Calculated properties

Within PBE0, chalcopyrite AlCuS2 is found to have an E_form of -1.00 eV atom⁻¹.

Ni2VGa in Fm-3m was studied in r2SCAN-L, where its E_form equals -0.27 eV atom⁻¹.

Within HSEsol, Bi3TeO9B in P63, no. 173 is found to have an E_form of -1.48 eV atom⁻¹.

baghdadite (ZrCa3Si2O9) was studied in PBE, where its E_form equals -3.12 eV atom⁻¹.

Within PBE+D3, trirutile CoSb2O6 (remark: D3 may have made this false) is found to have an E_form of -1.29 eV atom⁻¹.

InN was studied in r2SCAN, where its E_form equals -0.10 eV atom⁻¹. When it is measured, the formation enthalpy is -17 kJ/mol.

NiTa2S5 in Cmcm, no. 63 was studied in HSE06, corrected for spin-orbit coupling, where its E_form equals -1.05 eV atom⁻¹.

argyrodite-type Ag7AsS6 was studied in r2SCAN-L, where its E_form equals -0.14 eV atom⁻¹. Measurements on it find a formation enthalpy of -201 kJ/mol (by electromotive force measurements).

beta-AlLi was studied in r2SCAN0, where its E_form equals -0.22 eV atom⁻¹. Experiment gives it a formation enthalpy of -48.1 kJ/mol (298 K).

Within r2SCAN+rVV10, corrected for spin-orbit coupling, Rb2TeI6 in Fm-3m, no. 225 is found to have an E_form of -0.86 eV atom⁻¹.

CaC2 in I4/mmm was studied in r2SCANh, where its E_form equals -0.14 eV atom⁻¹. Experiment gives CaC2 (I4/mmm) a formation enthalpy of -62.7 kJ/mol (298 K).

rock-salt ThN was studied in PET-OMat (a learned potential that was trained on PBE), at its own relaxed structure and not DFT's, where its E_form equals -1.57 eV atom⁻¹. In experiments on it, the formation enthalpy is -93.5 kcal/mol (single crystal, 298 K).

alpha-Sn2Pd was studied in HSE06, where its E_form equals -0.43 eV atom⁻¹. When it is measured, the formation enthalpy is -150 kJ/mol (at 300 K, by direct drop calorimetry).

Within PBEsol, orthorhombic ZnGeN2 in Pna21 is found to have an E_form of -0.30 eV atom⁻¹.

Within PBE+D3, rock-salt NaF in Fm-3m is found to have an E_form of -2.80 eV atom⁻¹. Measurements on NaF (Fm-3m) find a formation enthalpy of -569 kJ/mol (standard enthalpy).

Ba3GeS5 in Pnma, no. 62 was studied in revTPSS, where its E_form equals -1.73 eV atom⁻¹.